DFT results

[PBEsol] CuLiSiS3 (space group P1, No. 1), 1/1 superlattice: formation energy = -0.8 eV/atom
[SevenNet-0 (machine-learned potential)] MnCrAs2 (space group Pmn21, No. 31): volume = 15 Å³ per atom
[PET-OMat-S (machine-learned potential)] In2BrCl (space group Pmmm, No. 47), 3/3 superlattice: formation energy = -0.9 eV/atom
[r2SCAN] inverse perovskite InSc3N: volume = 18 Å³ per atom [experiment: volume 17.60 Å³/atom (diffraction)]